Computed values

Within MS0, Ga5N3O3 in Pmm2 is found to have a formation energy of -1.13 eV per atom. In the lab, CaTiO3 (perovskite, Pnma) shows a formation enthalpy of -1660.8 kJ/mol, or -3.4426 eV/atom (298 K). Within PBEsol, calcium titanate in R3c is found to have a formation energy of -3.24 eV per atom. Within r2SCAN, AlIrRuTi in F-43m is found to have a highest zone-centre vibration of the computed cell of 375.9 cm⁻¹. Li2O in Fm-3m (-1.5% biaxial strain in the (110) plane) was studied in PBEsol, where its lowest optical phonon at the zone centre (negative if imaginary) equals 452.0 cm⁻¹, its mean lattice thermal conductivity at 300 K equals 24.69 W/(m K) and its mean lattice thermal conductivity at 300 K with a single isotope of each element equals 25.65 W/(m K). Cs2H4Pd in P42/mnm (+3.6% uniaxial strain along [001], other dimensions held) was studied in optPBE-vdW, where its theoretical smallest direct gap equals 2.765 eV. Ag3Bi2O6Tl in C2/m was studied in HSE06, where its formation energy equals -0.57 eV per atom. CFO3Tl3 in P63/m was studied in LDA, where its electron effective mass equals 0.70 electron masses. SnV6W in Pm-3 (on the lattice of V6WGe) was studied in PBEsol, where its density of states within about 0.2 eV of the Fermi level equals 0.760 states/eV per atom. IrPtRhTi in Pmmm (+1.5% uniaxial strain along [100]) was studied in PBEsol, where its lowest optical phonon at the zone centre (negative if imaginary) equals 126.5 cm⁻¹. Measurements on unstrained Fe3Ge (Fm-3m) find a saturation moment per atom of 1.323 μB (saturation magnetisation). Within PBEsol+SOC, Fe3Ge in Fm-3m (+2.4% uniaxial strain along [111]) is found to have a magnetic moment of 1.45 μB per atom. Within HSE06, MnFe7 in Fm-3m is found to have a lowest optical phonon at the zone centre (negative if imaginary) of 108.9 cm⁻¹. Within OFR2, FeNiPt2 in P4/mmm is found to have a volume of 13.3 Å³ per atom. As2BaBe2 in I4/mmm was studied in PBEsol, where its volume equals 19.2 Å³ per atom. Al5CoLa in P4/mmm (at 1.5 GPa) was studied in N12-SX, where its theoretical band gap equals 0.00 eV. Ba4C2CuNaO10 in I-42m (at 12 GPa) was studied in r2SCAN, where its change in volume equals -11.05 %. Rb2PtSe2 in Immm was studied in r2SCAN, where its density equals 5.899 g/cm³, its mean distance to the nearest neighbour equals 2.892 Å, its lattice constant a equals 3.796 Å, its lattice constant b equals 7.639 Å, its lattice constant c equals 10.17 Å and its mean distance from the Se site to its 2 nearest neighbours equals 2.498 Å.